DFT results

Calculations on Na3Cl2Br [P-6m2] (biaxial ε∥ = +1.5%, (0001) plane) with HSE06+D3(BJ) yield a theoretical VBM–CBM gap of 5.23 eV.
With PBE, we obtain for TiN [Fm-3m] (using the ZrN cell parameters) (remark: without LO-TO splitting) a highest-frequency Γ mode without LO–TO splitting of 250 cm^-1.
Calculations on a free-standing 2D crystal of ordered W0.5Mo0.5Te2 (+1.6% in-plane biaxial strain) with HSE06@PBE (remark: doubtful: the k-points may have missed a band edge, or a crossing of bands) yield a VBM depth below vacuum of 4.99 eV.
With PBEsol, we obtain for InGaPAs [Pmm2] a bulk elastic modulus of 68 GPa.
Calculations on Cs3BrI2 [C2/m] (under 3 GPa pressure) with PBE+D3(BJ) yield a mean atomic volume of 39.3 A^3/atom.
Calculations on SnGeO2 [Cmc21] (at 2 GPa) with HSE06@PBE yield a theoretical lowest direct bandgap of 2.751 eV.
Calculations on ordered Cd0.5Hg0.5Cl0.75I1.25 [Pmm2] (biaxial ε∥ = +3%, (001) plane) with PBE+D3(BJ) yield an a of 4.439 Å, a cell length b of 4.519 Å, a c lattice constant of 21.08 Å, a mass density of 5.369 g cm⁻³, a mean NN distance of 2.713 Å and a smallest first-neighbour distance of cadmium of 2.533 Å.
Calculations on Y2AsTe2S [P-3m1] with r²SCAN yield a mass density of 5.840 g cm⁻³, a mean NN distance of 2.887 Å, an a of 3.963 Å, a c lattice constant of 11.29 Å and a mean bond length between the As site and its 6 nearest neighbours of 3.038 Å.
With PBEsol, we obtain for AlGa2As2Sb [Imm2] (-2.25% strain along [100], no Poisson relaxation) a lowest zone-centre optic mode frequency (negative when imaginary) of 56.78 cm^-1.
Calculations on ordered ZnTe0.75S0.25 [Cc] (P1 ordering, 42% unlike pairs) with PBEsol yield a formation energy per atom of -0.46 eV atom⁻¹.
Calculations on ordered In0.8Al0.2As [I-4m2] (under uniaxial strain of -0.8% in the [100] direction) with PBEsol yield a mean atomic volume of 27.0 A^3/atom.
With GFN1-xTB (tight binding), we obtain for ordered In0.75Ga0.25N [C2/m] (biaxial ε∥ = +1.6%, (001) plane) an energy difference ΔE with respect to the unstrained lattice of 4.943 meV atom⁻¹ and a mean in-plane normal stress in the tension-positive convention of 3.580 GPa.
Calculations on Au2AgGe [Amm2] with r²SCAN yield a theoretical VBM–CBM gap of 0.00 eV.
With PBEsol, we obtain for La2VMnS6 [Fm-3m] (remark: not the ground state) a mean atomic volume of 19.2 A^3/atom.
With PBEsol, we obtain for In2ScBN4 [C2/m] a me* of 0.13 m₀.
Calculations on PbSiI6 [C2] with PBE+D3(BJ) yield a hole conductivity effective mass (directional harmonic mean) of 0.846 m₀.
With AM05, we obtain for ordered Mg0.5Zn0.5O [P-4m2] (under 12 GPa pressure) a mean atomic volume of 10.9 A^3/atom.
With PBE, we obtain for GeScInTe4 [F222] (remark: doubtful) an electronic DOS in a window of about ±0.4 eV centered on the Fermi energy of 0.416 states/eV per atom.
With rigid-ion Morse (force field), we obtain for ordered Ba0.5Ca0.5ZrO3 [Pmm2] (remark: without LO-TO splitting) a highest-frequency Γ mode without LO–TO splitting of 898 cm^-1.
With LAK, we obtain for ordered Cd0.875Mg0.125Se [P3m1] a hole conductivity effective mass (directional harmonic mean) of 0.404 m₀.
Calculations on zinc-blende SiGe [F-43m] with PET-OMAD-S (machine-learned potential) yield a GH of 46.46 GPa, a Hill-averaged Young's modulus of 116.0 GPa, an E − E(P3m1) of -4.38 meV atom⁻¹, a ν_VRH of 0.248, a Vickers hardness HV from an empirical formula of 7.016 GPa and a longitudinal wave velocity of the polycrystalline aggregate of 5.928 km s⁻¹.
With MACE-MPA-0 (machine-learned potential), we obtain for Fe2RuPd [P4/mmm] (remark: not the ground state; without LO-TO splitting) a highest-frequency Γ mode without LO–TO splitting of 208 cm^-1.
With PBE+D3(BJ), we obtain for VBiS2Se2 [P3m1] a mean atomic volume of 21.5 A^3/atom.
Calculations on ordered Sn1.5Ge0.5SiN4 [Pm] (biaxial ε∥ = -1.6%, (010) plane) with PBE+D3(BJ) yield a me* of 0.26 m₀.
As measured, TaP (I41md) has a highest zone-centre phonon of 411 cm⁻¹ (single crystal, Raman at room temperature). With PET-OMAD-S (machine-learned potential), we obtain for TaP [P-6m2] (remark: without LO-TO splitting) a highest-frequency Γ mode without LO–TO splitting of 372 cm^-1.
Calculations on SnZrBa2O6 [P4/mmm] (under uniaxial strain of +0.5% in the [100] direction) with WC yield a hole conductivity effective mass (directional harmonic mean) of 1.361 m₀, an energy difference ΔE with respect to the unstrained lattice of 0.300 meV atom⁻¹ and a σ (uniaxial, tension positive) of 1.304 GPa.
In the lab, GeS (Pnma) shows a smallest direct gap of 1.7 eV (single crystal, 20 K, photoreflectance). Calculations on orthorhombic GeS [Pnma] with GLLB-SC yield a theoretical lowest direct bandgap of 1.977 eV.
When SrHfO3 (orthorhombic perovskite, Pnma) is measured, the longitudinal speed of sound is 6118 m/s (ceramic, 298 K, 91% dense, ultrasonic pulse-echo), the transverse speed of sound is 3531 m/s (ceramic, 298 K, 91% dense, ultrasonic pulse-echo) and the Debye temperature is 490 K (ceramic, from elastic constants, 91% dense, ultrasonic pulse-echo). With SevenNet-0 (machine-learned potential), we obtain for cubic SrHfO3 [Pm-3m] a longitudinal wave velocity of the polycrystalline aggregate of 6.353 km s⁻¹, a S-wave velocity of the polycrystalline material of 3.624 km s⁻¹ and a Debye temperature (elastic) of 495.1 K.
With PET-OMat-S+D3(BJ) (machine-learned potential), we obtain for Cd2OS [P3m1] ((0001)-plane biaxial strain: +3.6%, cell clamped out of plane) an energy difference ΔE with respect to the unstrained lattice of 23.27 meV atom⁻¹ and a mean in-plane normal stress in the tension-positive convention of 4.631 GPa.
Calculations on alpha-quartz-type AlPO4 (under 10 GPa pressure) with r²SCAN yield a me* of 0.46 m₀.
Calculations on AsSbNP [P3m1] with WC yield an electronic DOS in a window of about ±0.2 eV centered on the Fermi energy of 0.314 states/eV per atom and a Fermi-surface average of vF of 5.484 10⁵ m/s.
With LDA, we obtain for orthorhombic SnS [Pnma] (biaxial ε∥ = -2.4%, (100) plane) (remark: without LO-TO splitting) a highest-frequency Γ mode without LO–TO splitting of 264 cm^-1.